Calculated properties

Compound	Space group	Case	expt.	Method	Remark	Result
KAgAsCl6	C2	-	-	GGA-PBEsol	-	lowest zone-center optical phonon frequency (negative if imaginary) 28.45 1/cm
cubic lithium potassium sulphate (KLiSO₄)	F4̄3m, #216	-	-	B1WC	-	computed direct gap E_g,dir 6.598 eV
rhombohedral HgMgSeTe	R3m, #160	-	-	GGA-PBEsol	-	single-crystal elastic constant C33 60.87 GPa; single-crystal elastic constant C44 11.15 GPa; Poisson's ratio ν_H in the Hill approximation 0.354; v_L (polycrystal) 3.193 km s⁻¹; polycrystalline shear wave velocity 1.517 km s⁻¹; Debye characteristic temperature from elastic data 162.8 K
cubic silver tantalum telluride (Ag₃TaTe₄)	P4̄3m, #215	-	-	GGA-PBEsol	without LO-TO splitting	ω_max(Γ) 199 1/cm
Ca4PNBr2	P2/m	-	-	GGA-PBEsol	doubtful	relative permittivity ε_r (electronic contribution, averaged over directions) 5.649; mean long-wavelength refractive index 2.377
Al2IClBr4	P1	-	-	HSE06+D3(BJ)	-	volume 27.0 A^3/atom
hexagonal BaO₆SnTe	P6̄c2, #188	on the lattice of BaGeTeO6	-	r²SCAN	-	average nearest-neighbor distance ⟨d_NN⟩ 2.001 Å; average Sn-site bond length (6 nearest neighbors) 2.024 Å
orthorhombic CGe₄SiSn₂	Fmm2, #42	+1.6% uniaxial strain along [001]	-	SevenNet-0 (machine-learned potential)	doubtful: it relaxed to a cell whose proportions differ from the given one's by over 8%	lowest zone-center optical phonon frequency (negative if imaginary) 58.60 1/cm
tetragonal Ge₂IrLaSn	I4mm, #107	-	-	rev-vdW-DF2	-	bulk modulus 92 GPa
Mg3Cu2Pb	P4/mmm	-	-	LDA	without LO-TO splitting	ω_max(Γ) 287 1/cm
rhombohedral CdNi intermetallic	R3̄m, #166	-	-	HSE	-	density of states within about 0.2 eV of the Fermi energy 0.549 states/eV per atom
orthorhombic scandium indium nitride (ScInN₂)	Pmmn, #59	-	-	GGA-PBEsol	without LO-TO splitting	ω_max(Γ) 568 1/cm
glaserite-type Cs₃Mo₂NaO₈	-	-	-	GGA-PBEsol	-	bulk modulus 26 GPa
orthorhombic In₃Pd₃Pt₃Sc₂Zr	Imm2, #44	-1% biaxial strain in the (100) plane	-	r²SCAN	-	computed band gap E_g 0.00 eV
orthorhombic indium(III) antimonide (InSb)	Cmcm, #63	+1.2% biaxial strain in the (010) plane	-	HSE	-	density of states within about 0.4 eV of the Fermi energy 0.322 states/eV per atom; elastic strain energy 1.847 meV atom⁻¹; direction-averaged in-plane stress σ_ip (positive for tension) 0.611 GPa
ilmenite FeO₃Ti	R3̄, #148	-	volume = 10.53 Å³/atom (diffraction)	HISS	-	volume 10.4 A^3/atom
PdSn2	I4/mcm	-	-	PET-OMAD-S (machine-learned potential)	without LO-TO splitting	ω_max(Γ) 174 1/cm
Ag2GaAlS4	I-4	-	-	GGA-PBEsol	-	formation enthalpy -0.65 eV/atom
2H-CuO₂Y	-	-	-	r²SCAN	without LO-TO splitting	ω_max(Γ) 733 1/cm
VMn2Si	Fm-3m	at 7.5 GPa	-	HSE	-	density of states within about 0.2 eV of the Fermi energy 0.534 states/eV per atom; mean Fermi velocity ⟨v_F⟩ 3.716 10⁵ m/s
tetragonal indium gallium aluminum nitride (InGaAl₂N₄)	P4̄2m, #111	at 10 GPa	-	LDA	-	volume 11.0 A^3/atom
cubic ClLuSe	F4̄3m, #216	-	-	GGA-PBEsol	without LO-TO splitting	ω_max(Γ) 187 1/cm
hexagonal AuZn₂Al₆ intermetallic	P6̄2m, #189	-	-	r²SCAN	-	theoretical density 5.528 g/cc; average nearest-neighbor distance ⟨d_NN⟩ 2.588 Å; a-axis length 7.018 Å; c 3.448 Å; average Au-site bond length (9 nearest neighbors) 2.652 Å
CuAu-ordered copper gallium disulfide	P4̄m2, #115	-	CuGaS2 (chalcopyrite, I-42d): density = 4.29 g/cm³	r²SCAN	-	theoretical density 4.415 g/cc; average nearest-neighbor distance ⟨d_NN⟩ 2.288 Å; a-axis length 3.717 Å; c 5.373 Å
WHfMoO6	P1	-	-	GGA-PBEsol	not the ground state; without LO-TO splitting	ω_max(Γ) 884 1/cm
2H-TaSe2	P63/mmc	+1.6% uniaxial strain along [1-100], other dimensions held	-	r2SCAN+D3(BJ)	-	average nearest-neighbor distance ⟨d_NN⟩ 2.595 Å; shortest Se–neighbor distance in the first coordination shell 2.595 Å; distance from Se to its farthest first-shell neighbor 2.607 Å
hexagonal lanthanum copper silicide (La₂CuSi₃)	P6̄m2, #187	on the lattice of La2AgSi3	-	r²SCAN	-	orientationally averaged unscreened plasma frequency 3.773 eV; basal-plane Drude plasma energy ħω_p 4.520 eV; ω_p ∥ c 1.355 eV; product of resistivity and electron mean free path, averaged over directions 20.38 10⁻¹⁶ Ω m²; ρλ figure of merit for basal-plane transport 14.43 10⁻¹⁶ Ω m²; ρ_0 × λ (∥ c) 115.9 10⁻¹⁶ Ω m²
monoclinic C₆Ge₅Sn₃	Cm, #8	-	-	HISS	-	density of states within about 0.4 eV of the Fermi energy 0.143 states/eV per atom
orthorhombic AlBGa₂P₄	Amm2, #38	-1.5% uniaxial strain along [010]	-	HLE16	-	relative permittivity ε_r (electronic contribution, averaged over directions) 8.322; mean long-wavelength refractive index 2.885
orthorhombic SSnTe	I2₁2₁2₁, #24	-	-	HSE	-	computed band gap E_g 1.93 eV
Sb2Te2Se	Immm	-	Sb2Te2Se (alloy, R-3m): band gap = 0.42 eV (98 K, FTIR)	HSE	-	computed band gap E_g 0.00 eV
trigonal strontium magnesium nitride (SrMg₂N₂)	P3̄m1, #164	-	-	r2SCAN0	-	computed direct gap E_g,dir 4.074 eV